Computed values

* La2NiTiO6 (P2_1/m, No. 11): r²SCAN+U density 6.51 g/cc, signed distance to the hull of all other phases (positive above) 16 meV atom⁻¹
* KFe(SeO3)2 (P-3m1, No. 164): r²SCAN+U max. atomic moment 4.04 μ_B, net magnetization 0.00 T, energy of the lowest non-ferromagnetic order relative to the ferromagnetic state -20.3 meV per magnetic atom
* NaDyF4 (P3, No. 143): r²SCAN shear modulus 47 GPa, E-modulus 120 GPa
* Y7In2CN4 (P-3m1, No. 164), spin-orbit: if heavy: linear response in r²SCAN electron-phonon coupling constant λ 0.38
* Si2Te3 (P6_3/mmc, No. 194): r²SCAN, from the optical spectrum intraband plasma frequency 3.77 eV
* GaAlN2 (P3m1, No. 156): r²SCAN+rVV10 compression modulus 207 GPa
* (001) NbGa2Al surface (I4/mmm, No. 139): r²SCAN surface energy 1.85 J/m2
* Rb14Cu30Au15 (P4/mmm, No. 123), wavelength: 633, thickness: 10: r²SCAN b* -6, CIE 1976 a,b chroma 9, planar-surface α_s 53 %, daylight transmittance at a film thickness of 10 nm 61 %, width of the hyperbolic energy window 0.18 eV, variation of reflectance R with polarisation at 633 nm 5 points
* Na5Cd12In12 (I-43m, No. 217): r²SCAN width of the hyperbolic energy window 0.00 eV, CIE 1976 a,b chroma 0.0, L* 92, a* (CIE 1976 L*a*b*) 0.00, b* 0.0, plasma energy (minimum over polarisation directions) 3.51 eV
* La6MoO12 (R-3): HSE ΔH_f -3.26 eV/atom
* Ta3NbMo2C2N4 (Pm): r²SCAN magnetic moment 0.00 Bohr magnetons per atom
* Mg2Cd2Te3I2 (I-4m2, No. 119): rev-vdW-DF2 average volume per atom 36.9 Å^3/atom
* Be2PN3 (Cmc2_1, No. 36): evGW0 computed E_gap 7.38 eV
* Ba3InAsP2 (Cmce, No. 64), gap: HSE06, wavelength: 589, thickness: 50: r²SCAN with independent particles and HSE06's gap, at long wavelengths n(0) (IPA) 2.86, independent-particle birefringence Δn in the long-wavelength limit 0.120
* Cs2NaAs3O9 (R3, No. 146): Boltzmann equation in r²SCAN average phonon linewidth-to-frequency ratio at 300 K from the Boltzmann transport equation with r2SCAN 16.30 %
* (01-15) Zr3N2 surface (R-3m, No. 166): GGA-PBEsol surface energy 1.67 J/m2
* SrY3Te4 (P6_3mc, No. 186): r²SCAN, from the optical spectrum intraband plasma frequency 2.74 eV
* TaSe3 (P2_1/m, No. 11): r²SCAN ω_p,mid/ω_p,max (principal values) 0.34, planar-surface α_s 60 %, daylight transmittance at a film thickness of 10 nm 44 %, plasmonic figure of merit −ε′/ε″ at 633 nm 0.07, reflectance (633 nm) 45 %, variation of reflectance R with polarisation at 633 nm 48 points
* BaGeO3 (P-1, No. 2): r²SCAN average volume per atom 17.3 Å^3/atom
* NiV2O6 (C2/m, No. 12): r²SCAN computed E_gap 2.07 eV
* Sc3O2S2 (C2/m, No. 12): r²SCAN superconducting gap variation across the Fermi surface (r2SCAN, SOC-corrected where applicable) 38 %, clean-limit London penetration depth (r2SCAN, with any spin-orbit correction) 98 nm, clean-limit coherence length (r2SCAN, with any SOC correction) 74 nm, λ × mean-squared phonon energy from r2SCAN (SOC correction included, if any) 635 meV², ω_log 27.8 meV
* LaFeC2 (Amm2, No. 38): r²SCAN ΔH_f -0.21 eV/atom
* Tc7Ni (Pmmn, No. 59), nonmagnetic calculation: r²SCAN density 11.27 g/cc, electronic DOS g(E_F) 0.788 per eV per atom
* (10-14) Cu5Al9TiS20 surface (R-3m, No. 166): r²SCAN surface energy 0.57 J/m2
* NaAsS2 (Cc): r²SCAN+rVV10 average volume per atom 23.0 Å^3/atom; vs expt.: NaAsS2 (P21/c): volume 23.13 Å³/atom (diffraction)
* TaNbO2 (R-3m): r²SCAN density 10.18 g/cc, signed distance to the hull of all other phases (positive above) 7 meV atom⁻¹, crystal binding energy relative to isolated atoms 7.21 eV/atom, electronic DOS g(E_F) 0.31 per eV per atom
* BiTeBr (P3m1, No. 156): HSE06 with spin-orbit coupling HSE06 direct–fundamental gap difference including SOC 0.03 eV, E_g(HSE06) − E_g(HSE06+SOC) 1.09 eV
* SrBiSb (Cmmm, No. 65): r²SCAN+rVV10 compression modulus 39 GPa
* GaAlGeSiAs2 (P3m1, No. 156): HSE N_v*K* (electrons, HSE06) 9.4, HSE06 electron effective mass along the lightest direction 0.28 m_e, largest principal electron effective mass (HSE06) 2.52 m_e, minimum same-k energy spacing from the lowest conduction band to the next near the conduction band minimum in HSE06 0.42 eV, assured Fermi surface complexity factor for electrons from HSE06 9.4, assured DOS mass m_d* for electrons from HSE06 1.75 m_e
* ZrBeGe (P6_3/mmc, No. 194), spin-orbit: if heavy: phonons alone in r²SCAN, at 300 K ρ_ph(300 K) 16.15 uOhm cm, electron MFP at 300 K (r²SCAN, incl. SOC correction if any) 30.8 nm
* AlSnF5 (P2_12_12_1, No. 19): r²SCAN static k value 11.0
* UWO6 (P21/c): r²SCAN+U shear modulus 20 GPa, E-modulus 44 GPa